Calculated properties

In the lab, Ti2Pd (I4/mmm) shows a volume of 16.00 Å³/atom (diffraction).
Task: estimate the PET-OMAD-S (machine-learned potential) result for Ti2Pd (space group P4/nmm).
Answer: volume per atom 15.8 Å3/atom

Q: What does DFT-r2SCAN give for Zn3Al intermetallic (space group R-3m)?
A: The intraband plasma frequency ω_p (isotropic average) is 10.05 eV, the in-plane Drude plasma frequency is 10.25 eV, the Drude plasma frequency for light polarized along c is 9.658 eV, the mean ρ_0 × λ over crystal directions is 7.176 10⁻¹⁶ Ω m², the basal-plane resistivity scaling figure of merit (ρ_0λ) is 6.920 10⁻¹⁶ Ω m² and the ρλ along the c-axis is 7.751 10⁻¹⁶ Ω m².

Task: estimate the OFR2 result for In2Cu2NiPdZr2 (space group P-4m2).
Answer: volume per atom 16.2 Å3/atom

As measured, unstrained ZnS (2H, P63mc) has a band gap of 3.91 eV (2 K, gap at Gamma).
Task: estimate the DFT-r2SCAN result for wurtzite ZnS (applied [1-100]–[0001] shear of +4.5%).
Answer: computed E_g^dir 2.706 eV

Task: estimate the PET-OMat-S (machine-learned potential) result for Sn2BeMgP2As2 (space group P1) (remark: without LO-TO splitting).
Answer: highest phonon wavenumber at q = 0 (without LO–TO splitting) 524 1/cm

Task: estimate the DFT-r2SCAN result for AlGaP2 (aluminum gallium phosphide) (space group P-4m2) ((4,4) superlattice) (remark: doubtful).
Answer: lattice contribution to the c-axis thermal conductivity at room temperature 28.57 W/mK

Q: What does DFT-HSE06 give for CaMg2Ag2 intermetallic (space group I4/mmm) (biaxial ε_∥ = +1%, (100) plane)?
A: The volume per atom is 23.8 Å3/atom.

Q: What does HISS give for MgHg3ZnTe5 (magnesium mercury zinc telluride) (space group R3m) ([11-20] axis strained by +2.4%, remaining dimensions unchanged)?
A: The computed E_g^dir is 0.752 eV, the energy relative to the unstrained structure is 4.241 meV per atom and the stress along the uniaxial loading direction (positive for tension) is 1.690 GPa.